Computed values

## Ni4PtCoFe2 in Pmmm
PBEsol results
volume: 11.3 Å³ per atom

## KTaO3 (KTO) in R3m
MACE-MPA-0+D3(BJ) (machine-learned potential) results
volume: 12.9 Å³ per atom
lab value: KTaO3 (Pm-3m): volume 12.69 Å³/atom (298 K, diffraction)

## BiAuH2F2 in R3m
PBE+D3(BJ) results
remark: doubtful
volume: 15.3 Å³ per atom

## Sn2ZnMgO6 in R3
PBEsol results
volume: 11.4 Å³ per atom

## Li2SbTaO6 in R3
LDA results
volume: 10.9 Å³ per atom

## α-SnCN2H5I3 in Amm2
PBE+D3 results
volume: 21.0 Å³ per atom
lab value: volume 21.13 Å³/atom (340 K, diffraction)

## Pd3Cu3Sn2 in R-3m
PBE results
volume: 15.8 Å³ per atom

## Sn3Ge3N8 in P-6, +2% uniaxial strain along [1-100]
PBEsol results
volume: 14.3 Å³ per atom

## calcite-type indium borate in R-3c, -4.5% biaxial strain in the (10-10) plane
r2SCAN results
volume: 10.0 Å³ per atom
lab value: unstrained InBO3 (R-3c): volume 10.36 Å³/atom (296 K, diffraction)

## Heusler MnPd2Sb in Fm-3m, +1.6% uniaxial strain along [001]
MACE-MPA-0 (machine-learned potential) results
volume: 17.0 Å³ per atom
lab value: unstrained MnPd2Sb (Fm-3m): volume 16.48 Å³/atom (diffraction)

## ZrWO4 in P4/mmm
LDA results
volume: 10.1 Å³ per atom

## hexagonal nickel(II) sulfide, -1.2% biaxial strain in the (0001) plane
r2SCAN results
volume: 13.0 Å³ per atom
lab value: unstrained NiS (P63/mmc): volume 13.71 Å³/atom (300 K, diffraction)

## Ge7Si in C2/m, +1% biaxial strain in the (001) plane
GFN1-xTB (tight binding) results
volume: 24.4 Å³ per atom

## NiPtFeMn in Pmmm, -1.5% uniaxial strain along [100]
PET-OMat-S (machine-learned potential) results
volume: 12.9 Å³ per atom

## NbWC2 in R-3m
PBE results
volume: 10.9 Å³ per atom

## AlGaP2 in Cm, +0.8% biaxial strain in the (001) plane
PBEsol results
volume: 20.5 Å³ per atom

## NbZrHf2O8 in Amm2
PBEsol results
volume: 10.8 Å³ per atom

## ZrPtSe4 in P-3m1
GFN1-xTB (tight binding) results
remark: doubtful: it relaxed to a cell whose proportions differ from the given one's by over 8%
volume: 21.1 Å³ per atom

## DyBaSrSbO6 in F-43m
SevenNet-0 (machine-learned potential) results
volume: 15.1 Å³ per atom

## WS2 in P63/mmc, -1.2% uniaxial strain along [11-20]
GFN1-xTB (tight binding) results
volume: 16.9 Å³ per atom
lab value: unstrained WS2 (P63/mmc): volume 17.68 Å³/atom (diffraction)

## BiCd2Br in P3m1
SevenNet-0 (machine-learned potential) results
volume: 37.9 Å³ per atom

## PbSiO4 in I41md
PBE results
volume: 11.4 Å³ per atom

## SiC in P3m1
GFN1-xTB (tight binding) results
volume: 11.8 Å³ per atom
lab value: SiC (24-layer polytype, R3m): volume 10.37 Å³/atom (diffraction)

## smithsonite (zinc carbonate) in R-3c
PBE results
volume: 9.9 Å³ per atom
lab value: volume 9.39 Å³/atom (diffraction)